Simulation summary

formula	symmetry	system	method	result	experiment
CaAlCuS3	Cmcm	-	MACE-MPA-0 (machine-learned potential)	bulk modulus 63 GPa	-
Cu₂HgTiS₄	I-42m, tetragonal	+0.75% [100] uniaxial strain	WC	theoretical band gap 0.4 eV	-
Ag₂SnS₂Te	Cmc2₁, orthorhombic	+1% [100] uniaxial strain	r²SCAN	energy relative to the unstrained cell 0.312 meV/atom; uniaxial stress, positive in tension 0.406 GPa	-
Ta₂MoGe₂Si₄	C2, monoclinic	-	PBEsol+DMFT	theoretical band gap 0.0 eV	-
YCo3	R-3m	+0.8% uniaxial strain along [0001]	PBEsol	density of states within about 0.4 eV of the Fermi level 1.332 states/eV per atom; spin polarisation near the Fermi level -55.75 %; largest spin moment on one atom 1.442 μB; energy relative to the unstrained cell 0.396 meV/atom; uniaxial stress, positive in tension 1.365 GPa	unstrained YCo3 (R-3m): ordered moment = 0.4 μB (single crystal, for Co, polarised neutron diffraction)
Ag₂ZnSnSTe₃	Cm, monoclinic	+2% (001) biaxial strain	r²SCAN	volume 30 Å³ per atom	-
Fe₆PtNi	Fm-3m, cubic	+2.25% (110) biaxial strain	PBEsol+DMFT	theoretical band gap 0.0 eV	-
NiIr₂Cu₅	Pmmm, orthorhombic	-	r²SCAN	volume 12 Å³ per atom	-